Calculated properties

Ti3Al2 (#166)
functional: DFT (r2SCAN)
net spin moment: 0.3 Bohr magnetons per atom

AgCuAsO4 (I-4), +1.5% shear strain between [100] and [001]
functional: hybrid DFT (HSE06)
remark: doubtful: it relaxed to a cell whose proportions differ from the given one's by over 8%
net spin moment: 0.1 Bohr magnetons per atom

full-Heusler FeCo2Sn
functional: TM
net spin moment: 1.5 Bohr magnetons per atom
lab value: FeCo2Sn (Fm-3m): saturation moment per atom = 1.295 μB (film, 5 K, magnetometry)

LuCoPO (#129)
functional: hybrid DFT (HSE06)
net spin moment: 0.2 Bohr magnetons per atom

Ba2ErPO6 (#225)
functional: sX-LDA
net spin moment: 0.3 Bohr magnetons per atom

Cr5Pb (Cmmm)
functional: BEEF-vdW
remark: doubtful
net spin moment: 0.3 Bohr magnetons per atom

CuNiO2 (#12), biaxially strained by +1% in the (001) plane
functional: hybrid DFT (HSE06)
remark: doubtful
net spin moment: 0.2 Bohr magnetons per atom

La3Fe2RuCo6 (C2/m)
functional: AM05
net spin moment: 0.8 Bohr magnetons per atom

Fe8SbAs2P (#44)
functional: rev-vdW-DF2
net spin moment: 1.0 Bohr magnetons per atom

Rb2NiBr5 (#107), constrained to the Cs2NiBr5 lattice
functional: DFT (r2SCAN)
net spin moment: 0.1 Bohr magnetons per atom

ordered Zr0.5Ti0.5Zn2 (#216)
functional: BEEF-vdW
net spin moment: 0.4 Bohr magnetons per atom

FeCuC5N6O (#107), biaxially strained by +1.2% in the (001) plane
functional: DFT (r2SCAN)
net spin moment: 0.1 Bohr magnetons per atom